We ran DFT (r2SCAN) on gamma-copper monobromide and found that its cell length a is 5.658 Å. In experiments on it, a = 5.69 Å (zinc blende, 300 K, X-ray diffraction).
We ran G₀W₀@PBE on yellow-phase caesium lead iodide (on the r2SCAN+rVV10 structure) and found that its calculated min. direct gap is 3.81 eV.
We ran HSE06+D3 on CoFe2O4 in Imma (remark: D3 may have made this false) and found that its E_f is -1.74 eV per atom. When CoFe2O4 (Fd-3m) is measured, the formation enthalpy is -1087.8 kJ/mol.
When lacunar spinel V4GaSe8 in #216 is calculated with HSE06+D3, the magnetization M is 0.54 μB/atom. In experiments on V4GaSe8 (rhombohedral lacunar spinel, R3m), the saturation moment per atom is 0.06462 μB (single crystal, in a saturating field, SQUID magnetometry).